Computed values

[DFT (PBE)] Ga₃As₂Bi [I4̄m2]: formation energy = -0.18 eV/atom
[HSE06@PBE] beta-lithium nitride [P6₃/mmc]: calculated band gap = 2.31 eV; vs expt.: Li3N (P6/mmm): band gap 2.2 eV (300 K)
[PET-OMAD-S (machine-learned potential)] 4H-silicon carbide [P6₃mc], P63mc symmetry prior to optimization: elastic constant C44 = 149.3 GPa; vs expt.: C44 169 GPa (hexagonal (4H, 6H), single crystal, one value given for both 4H and 6H)
[DFT (PBEsol)] ordered CdSe₀.₅Te₀.₅ [Pmn2₁]: lowest optical phonon at the zone centre (negative if imaginary) = 26.12 cm⁻¹
[PET-OMAD-S (machine-learned potential)] Nb2CN [Imma]: formation energy = -0.93 eV/atom
[DFT (r2SCAN)] zinc-blende ZnSe: volume = 22.7 Å³/atom; vs expt.: volume 22.55 Å³/atom (diffraction)
[PET-MAD-S 1.6 (machine-learned potential)] ordered ZnSe₀.₅Te₀.₅ [R3m], (0001)-plane biaxial strain: -2%: lowest optical phonon at the zone centre (negative if imaginary) = 53.01 cm⁻¹
[DFT (PBEsol)] CoZnO₃ [R3̄], -1% [0001] uniaxial strain: mean transverse strain = 0.280 %
[hybrid DFT (HSE06)] rock-salt LiCl [Fm-3m]: calculated smallest direct gap = 7.737 eV; vs expt.: band gap 9.33 eV
[SevenNet-l3i5 (machine-learned potential)] ZrS₂ (zirconium disulfide), 2D slab, +1.5% equibiaxial in-plane strain (remark: without LO-TO splitting): highest zone-center phonon frequency = 343 cm-1
[DFT (PBE)] rock-salt titanium carbide: density of states within about 0.2 eV of the Fermi level = 0.150 states/eV per atom
[PBE+D3(BJ)] SnZnO₂ [P4mm] (remark: doubtful): mean electron effective mass = 0.32 m_e
[WC] CoAu2Cu [C2/m], +6.75% shear strain between [100] and [010]: net magnetic moment = 0.43 μB/atom
[PET-MAD-S 1.6 (machine-learned potential)] SrHfCu₂Sb₄ [P4mm], at p = 4 GPa: volume = 21.7 Å³/atom
[PBE+D3(BJ)] Li2CdGeO4 [C2/m]: hole mass (harmonic mean over directions) = 1.469 m_e
[hybrid DFT (HSE06)] BaTiV₂O₈ [I4̄m2], at p = 6 GPa: calculated smallest direct gap = 3.072 eV
[DFT (LDA)] HoB2 [P6/mmm], -2% biaxial strain in the (0001) plane: calculated band gap = 0.00 eV
[DFT (PBEsol)] NbTi3O8 [C2/m], -1.2% biaxial strain in the (001) plane: longest distance from Nb to its first shell of neighbours = 2.001 Å, strain normal to the (001) plane = 1.535 %
[rSCAN] Zr₃CN₂ [C2/m]: density of states within about 0.4 eV of the Fermi level = 0.263 states/eV per atom
[PBE0] ordered Sn₀.₅Ge₀.₂₅Si₀.₂₅ [P4̄m2], +0.5% [110] uniaxial strain: calculated smallest direct gap = 1.210 eV
[DFT (PBE)] Sr₆SnPbO₂ [Fm3̄m], using the Ca₆SnPbO₂ cell parameters: mean distance to the nearest neighbour = 2.633 Å, mean distance from the Sr site to its 2 nearest neighbours = 2.432 Å
[DFT (PBE)] Na4MgTe2Cl2 [I4/mmm], -2.25% uniaxial strain along [110]: energy relative to the unstrained cell = 1.995 meV/atom, uniaxial stress, positive in tension = -1.092 GPa
[PET-MAD-S 1.6+D3(BJ) (machine-learned potential)] ZrPtGe [F4̄3m]: formation energy = -1.10 eV/atom
[DFT (PBEsol)] TaW2N3 [R32], +2% biaxial strain in the (0001) plane: calculated band gap = 0.00 eV
[WC] Hf2ZrCr2N5 [I4/mmm]: calculated band gap = 0.00 eV
[DFT (LDA)] Co₂FeAl [Cmmm] (remark: doubtful: it includes the strain energy of another functional's geometry): energy relative to the Cmcm structure = 13.99 meV/atom
[MACE-MPA-0 (machine-learned potential)] La2YLuO6 [Pm], +1.5% uniaxial strain along [100]: energy relative to the unstrained cell = 1.023 meV/atom, uniaxial stress, positive in tension = 1.482 GPa
[revPBE] Pt₃Fe [P4/mmm]: calculated band gap = 0.00 eV
[DFT (PBEsol)] AuCuSn₂ [P3̄m1], +3% [0001] uniaxial strain: mean transverse strain = -0.855 %
[DFT (PBE)] In2Sc4BN7 [Imm2]: volume = 11.6 Å³/atom
[PET-MAD-S 1.6 (machine-learned potential)] ordered Ta₀.₅Nb₀.₅P [P3m1]: volume = 19.4 Å³/atom
[DFT (PBEsol)] CaAgGaSb2 [P3m1], +1% biaxial strain in the (0001) plane: density of states within about 0.2 eV of the Fermi level = 0.289 states/eV per atom, energy relative to the unstrained cell = 1.163 meV/atom, mean in-plane stress, positive in tension = 0.797 GPa